First-principles data

According to GGA-PBEsol, La2ScInO6 [P21/c] (-2.4% biaxial strain in the (001) plane) has a computed E_g of 4.29 eV.
According to GGA-PBE, niobium molybdenum nitride (NbMoN2) [#164] (+1% axial strain in the [0001] direction) has a computed E_g of 0.00 eV.
At the HSE06@PBE level, AlGaSSe [#156] (-1.2% (0001) biaxial strain) shows a computed E_g of 1.99 eV.
At the GGA-PBEsol level, yttrium aluminum arsenide (Y3AlAs4) [#156] (at p = 8 GPa) (remark: doubtful: the cell's symmetry or starting geometry may have kept it from a lower structure) shows a computed E_g of 0.00 eV.
At the HSEsol level, Mo2S3Se [P3m1] (-3% uniaxial strain along [1-100]) shows a computed E_g of 1.23 eV. In the lab, Mo2S3Se (alloy, P63/mmc) shows an optical gap of 1.79 eV (1 layer, photoluminescence).
According to HSE06@PBE, cesium hexafluoroniobate(V) [#148] (-1.5% axial strain in the [0001] direction) has a computed E_g of 8.24 eV.
According to GW (G₀W₀@PBEsol), galena (PbS) [Fm-3m] (+0.8% uniaxial strain along [001]) has a computed E_g of 0.77 eV. Experimentally, unstrained PbS (Fm-3m) has a band gap of 0.41 eV (direct).
At the rev-vdW-DF2 level, tin tungsten telluride (SnWTe4) [#10] shows a computed E_g of 0.00 eV.
At the r²SCAN level, IrPtAl2 intermetallic [#123] shows a computed E_g of 0.00 eV.
At the HSE06@PBE level, CaAl2HfO6 [R32] shows a computed E_g of 5.82 eV.
According to GGA-PBEsol, cubic perovskite monostrontium ruthenate (at p = 10 GPa) has a computed E_g of 0.00 eV. Experiment gives SrRuO3 (phase not stated) at ambient pressure a band gap of 0 eV (metallic, no gap).
According to vdW-DF-cx, strontium calcium tantalum oxide (SrCaTa2O6) [#123] has a computed E_g of 0.00 eV.
According to HSE06+D3(BJ), Mg3SeTe2 [Imm2] (+3% uniaxial strain along [100]) has a computed E_g of 3.12 eV.
At the DFT-LDA level, B7N8Sc [#38] shows a computed E_g of 1.62 eV.
According to GGA-PBE, platinum nickel germanide (PtNiGe2) [#14] (-3.6% axial strain in the [001] direction) has a computed E_g of 0.00 eV.
According to HSE, Cl2H4MgO2 [#12] ([001], [010] shear strain component = +1.12%) has a computed E_g of 6.81 eV.
At the GW (G₀W₀@PBE) level, AlBaGeH [#156] (-2.25% uniaxial deformation along [0001], cell otherwise fixed) shows a computed E_g of 0.96 eV.
At the MS2 level, PtSn4 intermetallic [#68] (-3% axial strain in the [001] direction) shows a computed E_g of 0.00 eV. In experiments on unstrained PtSn4 (orthorhombic PtSn4 type, Ccce), the band gap is 0 eV (metallic, no gap).
At the TPSS level, ZrNb5N6 [Cmmm] shows a computed E_g of 0.00 eV.
At the DFT-LDA level, Sr2TiMnO6 [P4/mmm] (+1% uniaxial strain along [100]) (remark: not the ground state) shows a computed E_g of 0.00 eV.
At the GGA-PBEsol level, cadmium zinc sulfide (CdZnS2) [#156] (ordering with P3m1 symmetry, 50% of pairs unlike) shows a computed E_g of 1.32 eV.
According to GGA-PBE, α-tungstic oxide [#129] has a computed E_g of 0.66 eV. When WO3 (phase not stated) is measured, the band gap is 2.7 eV (indirect, approximate).
According to DFT-LDA, barium calcium fluoride (BaCaF4) [#123] (+2% (001) biaxial strain) has a computed E_g of 6.08 eV.
At the GGA-PBEsol level, ZrSi5C6 [P3m1] (on the lattice of TiSi5C6) shows a computed E_g of 1.00 eV.